First-principles data

Formula & Space group & Case & observed & Functional & Remark & Result \\
\hline
ordered Sc0.5Ga0.5N & R-3m, #166 & - & - & PBEsol & - & volume 10.3 Å³/atom \\
ScNbP2I2 & P2/m, #10 & - & - & LDA & - & density of states within about 0.2 eV of the Fermi level 0.382 states/eV per atom \\
CO2 & P6222, #180 & at 6 GPa & - & GW (G0W0 from PBE) & - & calculated band gap 9.48 eV \\
ordered Hf0.5Ti0.5O2 & P-4m2, #115 & in the HfZrO4 lattice & - & PBE+U & without LO-TO splitting & highest zone-center phonon 609 cm-1 \\
NiAg3 & P4/mmm, #123 & ε_[110] = -1%, uniaxial & - & LAK & doubtful & density of states within about 0.2 eV of the Fermi level 0.490 states/eV per atom \\
BiCoO3 & R3c & - & BiCoO3 (tetragonal perovskite, P4mm): band gap 1.7 eV (powder, soft X-ray emission and absorption) & PBE & doubtful: so small a gap may close between the k-points & calculated band gap 0.04 eV \\
Pb2ZrHfO6 & R3m, #160 & ε_[0001] = +0.8%, uniaxial & - & r²SCAN & - & lattice constant a 5.856 Å; lattice constant c 14.69 Å; density 8.906 g/cm³; mean distance to the nearest neighbour 2.112 Å; mean transverse strain -0.189 % \\
Nb6AlSiC4 & P-6m2, #187 & - & - & PET-MAD-S 1.6 (machine-learned potential) & - & lowest optical phonon at the zone centre (negative if imaginary) 75.45 cm⁻¹ \\
Y3Sc2BN6 & P2/m & - & - & r²SCAN & - & hole mass (harmonic mean over directions) 0.346 m_e \\
Ge2Si & I-4m2 & -2% biaxial strain in the (110) plane & - & PET-MAD-S 1.6 (machine-learned potential) & - & volume 21.4 Å³/atom \\
BN & F-43m, #216 & - & volume 5.91 Å³/atom (diffraction) & LDA & - & volume 5.8 Å³/atom \\
MoP & P-6m2, #187 & biaxially strained by -1% in the (10-10) plane & unstrained MoP (P-6m2): volume 14.35 Å³/atom (diffraction) & vdW-DF-cx & - & volume 14.2 Å³/atom \\
SbTe & P63/mmc, #194 & starting from the wurtzite structure & - & PBEsol & - & density of states within about 0.2 eV of the Fermi level 0.722 states/eV per atom; mean Fermi velocity 5.154 10⁵ m/s; energy relative to the P-3m1 structure 332.9 meV/atom \\
ordered Ta0.5Nb0.5P & Imm2, #44 & ε_[010] = +0.75%, uniaxial & - & HSEsol & doubtful: the step to a band edge, which was taken from another method's bands, may not hold here & calculated band gap 0.00 eV \\
ordered In0.4Al0.6P & Imm2, #44 & biaxially strained by +2% in the (100) plane, cell otherwise fixed & - & PBEsol & - & energy relative to the unstrained cell 10.02 meV/atom; mean in-plane stress, positive in tension 3.459 GPa \\
ordered Sn0.5Si0.5C & P3m1, #156 & - & - & PBEsol & - & electron effective mass 0.37 m_e \\